{"formula": "SrCs3", "sg": "Pm-3m", "xc": "DFT-PBEsol", "atomic volume [A^3/atom]": 87}
{"formula": "chalcopyrite copper indium diselenide", "sg": "I-42d", "case": "-2% axial strain in the [001] direction", "xc": "DFT-PBE", "atomic volume [A^3/atom]": 25, "experiment": "unstrained CuInSe2 (I-42d): volume 24.29 Å³/atom (diffraction)"}
{"formula": "Ga2AsSb", "sg": "P3m1", "xc": "DFT (LDA)", "atomic volume [A^3/atom]": 25}
{"formula": "Al8CuRh2Co", "sg": "Cmmm", "xc": "MACE-MPA-0 (machine-learned potential)", "remark": "without LO-TO splitting", "ω_max(Γ) [cm⁻¹]": 376}